Task: estimate the DFT-r2SCAN result for ZrTa$_{2}$C in Cmmm, #65.
Answer: bulk elastic modulus 188 GPa

Task: estimate the Boltzmann equation in the hybrid HSE06 result for Ca$_{3}$(BO$_{3}$)$_{2}$ in R$\bar{3}$c, #167 (temperature: 300).
Answer: average lattice thermal conductivity at 300 K from the Boltzmann transport equation (HSE06) 1.67 W/m-K, lattice thermal conductivity along the least conductive direction at 300 K (BTE, HSE06) 1.54 W/m-K, κ$_{L}$,max/κ$_{L}$,min at 300 K (HSE06, BTE) 1.13, HSE06-BTE average phonon linewidth normalized by frequency at 300 K 6.40 % and wave-like tunneling fraction of κ$_{L}$ at 300 K from the Boltzmann transport equation with HSE06 49.00 %

Task: estimate the Boltzmann equation in r2SCAN result for Cd2ZnS3 in Cmc21 (temperature: 300).
Answer: isotropic average of the lattice thermal conductivity at 300 K at the r2SCAN level 8.8 W/m-K, 300 K lattice thermal conductivity (LTC) in the lowest-κ direction from r2SCAN Boltzmann transport calculations 8.17 W/m-K, κ$_{ph}$ anisotropy ratio (max/min, 300 K, r2SCAN-BTE) 1.14, average frequency-normalised phonon linewidth at 300 K (Boltzmann transport, r2SCAN) 0.94 % and r2SCAN BTE coherent share of κ$_{lat}$ at 300 K 0.96 %

Task: estimate the r2SCAN+rVV10 result for LiZr$_{2}$S$_{4}$ in Fd$\bar{3}$m, #227.
Answer: magnetic moment per atom 0.0 μB/atom

Task: estimate the DFT-r2SCAN result for B2 LuMg.
Answer: mass per unit volume 6.44 g cm⁻³, ΔE vs. competing phases -6 meV atom⁻¹, E$_{coh}$ 3.07 eV atom⁻¹ and electronic DOS g(E$_{F}$) 1.00 per eV per atom

Experimentally, LiTa3O8 (C2/c) has a volume of 11.41 Å³/atom (diffraction).
Task: estimate the DFT-HSE06 result for L-LiTa$_{3}$O$_{8}$.
Answer: mean atomic volume 11 Å³/atom

Q: What does G0W0 from r2SCAN give for Nb3Mo in Pm-3m?
A: The G0W0 electron lifetime at 2 eV is 4.3 fs, the λ$_{IMFP}$ of electrons at an energy of 2 eV (G0W0) is 2.6 nm, the λ$_{IMFP}$ of electrons at an energy of 5 eV (G0W0) is 0.6 nm, the hot-hole lifetime at 2 eV (G0W0) is 3.5 fs and the inelastic mean free path (IMFP) of 2 eV holes from G₀W₀ is 1.6 nm.

In the lab, Bi2Te3 (R-3m) shows a thermal conductivity of 1.1 W/(m K) (in the basal plane, 295 K, less the electrons' part).
Task: estimate the HSE06+D3 result for rhombohedral Bi$_{2}$Te$_{3}$ in R$\bar{3}$m, #166 (temperature: 300).
Answer: lattice contribution to the thermal conductivity at 300 K, maximum over all directions (Boltzmann transport, HSE06) 2.55 W/m-K, isotopically pure mean κ$_{L}$ at 300 K (HSE06, BTE) 2.21 W/m-K, four-phonon scattering rate normalized to the total rate for heat-carrying phonons at 300 K (BTE at the HSE06 level) 9.2 %, phonon mean free path at 50% cumulative lattice thermal conductivity at 300 K (BTE, HSE06) 20.9 nm, lattice contribution to the a-axis thermal conductivity at 300 K (HSE06 + BTE) 2.55 W/m-K and bb component of the lattice thermal conductivity tensor at 300 K (BTE with HSE06 force constants) 2.55 W/m-K

Task: estimate the r2SCAN+U result for the Cs$_{2}$KMoF$_{6}$ (1 1 1) surface in Fm$\bar{3}$m, #225.
Answer: specific surface energy 0.4 J/m²

Task: estimate the DD-r2SCANH with spin-orbit coupling result for Ti$_{2}$Sn$_{3}$O$_{10}$ in Cmm2, #35.
Answer: DD-r2SCANH minimum direct gap minus fundamental gap 0.00 eV

Q: What does DFT-r2SCAN give for Tm$_{6}$MnGe$_{2}$S$_{14}$ in P3, #143 (remark: 4f moments left out; the magnetic order is undecided)?
A: The largest site-resolved magnetic moment is 4.21 μB, the saturation magnetisation μ_0M_s is 0.12 T and the energy gain of the FM state over the most stable alternative spin configuration is -3 meV per magnetic atom.

Q: What does DFT-r2SCAN give for the (115) surface of Mg4ZrPd15 in P4/mmm?
A: The specific surface energy is 1.4 J/m².